DFT results

Ba4SnSi2Ge9 (space group Cm)
functional: PET-MAD-S 1.6 (machine-learned potential)
shear modulus (Hill average): 24.55 GPa
Young's modulus (Hill average): 59.72 GPa
highest zone-centre vibration of the computed cell: 299.2 cm⁻¹
energy of mixing from Ba4Sn3Ge9 and Ba4Si3Ge9 in the Cm structure: -2.413 meV/atom
Poisson's ratio (Hill average): 0.216
longitudinal speed of sound in a polycrystal: 3.491 km/s

Ag2GeS2Se (space group Cmc21)
functional: r²SCAN+D3(BJ)
volume: 23.1 Å³ per atom

WAlO4 (space group Cmmm), potassium substituting for tungsten (K_W), substituted fraction x = 1/4
functional: PBEsol
density of states within about 0.4 eV of the Fermi level: 0.057 states/eV per atom

TiSn3NbS10 (space group P3m1), neutral sulfur antisite on the tin site (S_Sn) (site 1 of 3), 45-atom supercell
functional: HSEsol
density of states within about 0.4 eV of the Fermi level: 0.171 states/eV per atom

Sr3CaO4 (space group Cmmm), P substituting for O (next to 2 Ca and 4 Sr), 1 in 16
functional: r²SCAN+rVV10
substitution energy: 6.52 eV

NaBi3O4Br2 (space group Amm2), (110) surface, 3.9 Å film
functional: PBEsol
ionization potential: 5.62 eV

TiRhPtAu (space group I-4m2), lithium substituting for gold (Li_Au), substituted fraction x = 1/8
functional: rMS-RPBEl
remark: doubtful: it includes the strain energy of another functional's geometry
substitution energy: -0.13 eV

(11-20) YNi2In surface (space group R-3m), 6.6 Å thick layer
functional: r2SCAN
surface energy: 1.48 J/m²

(010) SmSeO3Cl surface (space group Pnma), 7.1 Å thick layer
functional: HSE06
net moment: 0.83 μB per atom

V10Mo (space group C2/m), (001) surface, 5.6 Å film
functional: HISS
calculated band gap: 0.00 eV

CuInS2 (space group Pna21)
functional: OFR2
remark: doubtful: it includes the strain energy of another functional's geometry
energy of formation: -0.58 eV per atom
experimental value: CuInS2 (I-42d): formation enthalpy -222 kJ/mol (give or take 0.034, from 902 to 1,110 K, by Knudsen-cell mass spectrometry)

Y5Ni2As (space group Fmmm), neutral As interstitial, 32-atom cell, from the pure elements
functional: optPBE-vdW
remark: doubtful: it includes the strain energy of another functional's geometry
defect formation energy: -1.35 eV

(010) Cd3Se2Te surface (space group Imm2), 6.6 Å thick layer
functional: LDA
remark: doubtful: it includes the strain energy of another functional's geometry
surface energy: 0.51 J/m²

(100) Zn2NBr surface (space group Pna21), 12.4 Å thick layer
functional: PBEsol
ionization potential: 5.71 eV

MoSTe (space group P63mc), phosphorus substituting for sulfur (P_S), substituted fraction x = 1/8
functional: rev-vdW-DF2
remark: doubtful
substitution energy: 1.47 eV

La3GeN, thin (100)-oriented layer, roughly 10 angstroms thick, using the ordered phase's crystallographic axes, outermost lanthanum atoms replaced by lutetium
functional: HSE06
density of states within about 0.2 eV of the Fermi level: 0.494 states/eV per atom